DFT results

When Ba₂SnTiO₆ (space group Fm3̄m) is calculated with DFT-PBE, the electron band mass is 0.46 m0.
We ran DFT-PBEsol on kalsilite KAlSiO₄ (space group P31c) (-2% isotropic strain within the (0001) plane) and found that its lattice strain perpendicular to the (0001) planes is 0.663 %.
When ordered Mg₀.₂₅Zn₀.₇₅O (space group Pm) is calculated with rigid-ion Morse (force field), the energy relative to the Cm ordering with 42% unlike pairs is -0.291 meV/atom.
When In3GaO6 (space group R3) (-1.2% uniaxial strain along [0001]) is calculated with PET-MAD-S 1.6 (machine-learned potential), the strain energy is 1.004 meV/atom and the uniaxial stress (tension positive) is -2.271 GPa.
We ran DFT (LDA) on NiPdGe2 (space group Pmn21) (-1.5% biaxial strain in the (001) plane) and found that its atomic volume is 14 Å^3/atom.
When SnBi2Se4 (space group I-4m2) is calculated with DFT-PBEsol, the E_f is -0.3 eV/atom.
We ran SCAN on MgCdZn2Te4 (space group Pm) (-2.25% biaxial strain in the (001) plane) and found that its calculated smallest valence-to-conduction band gap at the same k-point is 1.457 eV.
We ran r2SCAN+rVV10 on AlP (space group P6̄m2) (remark: doubtful: it relaxed to a cell whose proportions differ from the given one's by over 8%) and found that its bulk modulus B0 is 51 GPa. In experiments on AlP (F-43m), the bulk modulus is 95 GPa.
We ran DFT-PBEsol on ordered Ta₀.₂₅Nb₀.₇₅C (space group Pmm2) and found that its E_f is -0.6 eV/atom.
We ran revPBE on Pt₅CoSi₂Ge (space group Amm2) (remark: doubtful) and found that its maximum local spin moment is 0.346 μ_B.
We ran GW (G₀W₀@PBE) on KCl and found that its calculated bandgap is 7.9 eV. As measured, it has a band gap of 8.5 eV.
When CdP₂O₆ (space group C2/c) is calculated with DFT (LDA), the atomic volume is 13 Å^3/atom. Experiment gives CdP2O6 (Pbca) a volume of 12.86 Å³/atom (diffraction).
We ran DFT (r2SCAN) on Ta2MoRu3Si3 (space group Amm2) and found that its density of states N(E) averaged over approximately EF ± 0.2 eV is 0.592 states/eV per atom.
We ran PBE+D3(BJ) on Cd₂Zn₂S₃Se (space group P3m1) (+1.2% uniaxial deformation along [11̄00]) and found that its electron band mass is 0.14 m0.
When InF₃ (space group Pm3̄m) is calculated with DFT-PBE, the atomic volume is 18 Å^3/atom. Measurements on InF3 (R-3c) find a volume of 15.19 Å³/atom (diffraction).
When GeSnO3 (space group I4/m) (at 0.5 GPa) is calculated with DFT-PBEsol, the directional harmonic mean hole mass ⟨1/mh*⟩⁻¹ is 3.734 m0.
We ran SevenNet-l3i5 (machine-learned potential) on Zr10AlSi6Sn (space group P-31m) (remark: without LO-TO splitting) and found that its ω_max(Γ) is 320 1/cm.
We ran DFT (LDA) on hexagonal LiO (space group P63/mmc) (-1.5% biaxial strain in the (0001) plane) and found that its calculated bandgap is 2.1 eV. In the lab, unstrained LiO (P63/mmc) shows an optical gap of 3.0 eV (powder, 295 K, UV/Vis diffuse reflectance).
We ran DFT-PBEsol on Cd₂SeSO₈ (space group Amm2) and found that its atomic volume is 14 Å^3/atom.
When ordered Mg₀.₇₅Zn₀.₂₅O (space group Pm3̄m) (under an applied pressure of 5 GPa) is calculated with DFT (r2SCAN), the lowest zone-center optical phonon frequency (negative if imaginary) is 196.8 1/cm and the average high-frequency dielectric constant is 3.399.
We ran PET-OMat-S (machine-learned potential) on Ni3Cu3Al2 (space group P-4m2) (-0.5% biaxial strain in the (110) plane) and found that its strain energy is 0.483 meV/atom and its ⟨σ∥⟩ (tension positive) is -1.328 GPa.
We ran DFT-PBE on InAlSb2 (space group P-4m2) and found that its atomic volume is 33 Å^3/atom.
When ordered Ta₀.₅Nb₀.₅P (space group P6̄) is calculated with DFT-PBE, the atomic volume is 18 Å^3/atom.
When Nb4As3P (space group P1) (P1 order with 38% unlike pairs) is calculated with DFT-PBEsol, the E_f is -0.8 eV/atom.